DFT results

r2SCAN gives K2Nb3SbO11 (P1) a shear modulus μ of 63 GPa and a modulus of elasticity of 168 GPa. In experiments on MgFe2O4 (alloy, Fd-3m), the shear modulus is 80.1 GPa (ultrasonics at 300 MPa). r2SCAN predicts that MgFe2O4 (I-43d) has a shear modulus μ of 16 GPa and a modulus of elasticity of 46 GPa. r2SCAN gives Hf2TeSe (P-6m2) a shear modulus μ of 71 GPa and a modulus of elasticity of 178 GPa. r2SCAN predicts that monoclinic Ba2Si(BF4)2F6 (#12) has a shear modulus μ of 13 GPa and a modulus of elasticity of 35 GPa. r2SCAN gives Mg2Rh5AlB2 (P4/mbm) a shear modulus μ of 103 GPa and a modulus of elasticity of 264 GPa. r2SCAN gives triclinic Mn3FeAl11 (#1) a shear modulus μ of 81 GPa and a modulus of elasticity of 193 GPa. r2SCAN gives Pt3Ga2As (Pnma) a shear modulus μ of 56 GPa and a modulus of elasticity of 150 GPa. r2SCAN+U+rVV10 predicts that monoclinic Cs2MnI4 (#11) has a shear modulus μ of 4 GPa and a modulus of elasticity of 12 GPa. r2SCAN predicts that BeB2C2 (Pnnm) has a shear modulus μ of 244.6 GPa and a modulus of elasticity of 568 GPa. r2SCAN gives Li3NbO4 (C2/m) a shear modulus μ of 38 GPa and a modulus of elasticity of 99 GPa. r2SCAN predicts that monoclinic LiPt2Al (#4) has a shear modulus μ of 50 GPa and a modulus of elasticity of 135 GPa. r2SCAN+rVV10 gives rhombohedral MgHgSeS (#160) a shear modulus μ of 15 GPa and a modulus of elasticity of 42 GPa. r2SCAN+U predicts that Fe2O(PO4) (Pnma) has a shear modulus μ of 52 GPa and a modulus of elasticity of 138 GPa. r2SCAN gives Cr2GeO5 (C2/c) a shear modulus μ of 114 GPa and a modulus of elasticity of 289 GPa. r2SCAN+D4 predicts that La4SbO4I (C2/m) has a shear modulus μ of 35 GPa and a modulus of elasticity of 89 GPa. r2SCAN predicts that LuCo (I41/amd) has a shear modulus μ of 35 GPa and a modulus of elasticity of 91 GPa. As measured, NiFe2O4 (Fd-3m) has a shear modulus of 73.4 GPa (polycrystal, 298 K) and a Young's modulus of 180 GPa. r2SCAN+U predicts that orthorhombic nickel ferrite (#74) has a shear modulus μ of 74 GPa and a modulus of elasticity of 196 GPa. r2SCAN gives YPt (Pm-3m) a shear modulus μ of 41 GPa and a modulus of elasticity of 111 GPa. r2SCAN predicts that tetragonal Al2WO6 (#136) has a shear modulus μ of 144.3 GPa and a modulus of elasticity of 361 GPa. r2SCAN gives monoclinic W2Al4Si (#12) a shear modulus μ of 131 GPa and a modulus of elasticity of 314 GPa. PBEsol predicts that cubic In3AlBi4 (#215) has a shear modulus μ of 17 GPa and a modulus of elasticity of 44 GPa. r2SCAN+U gives CoV2O4 (I41/amd) a shear modulus μ of 67 GPa and a modulus of elasticity of 181 GPa. r2SCAN+U gives monoclinic Cu20Fe2O13 (#5) a shear modulus μ of 10 GPa and a modulus of elasticity of 29 GPa. r2SCAN gives orthorhombic Cr4CH2 (#55) a shear modulus μ of 117 GPa and a modulus of elasticity of 255 GPa.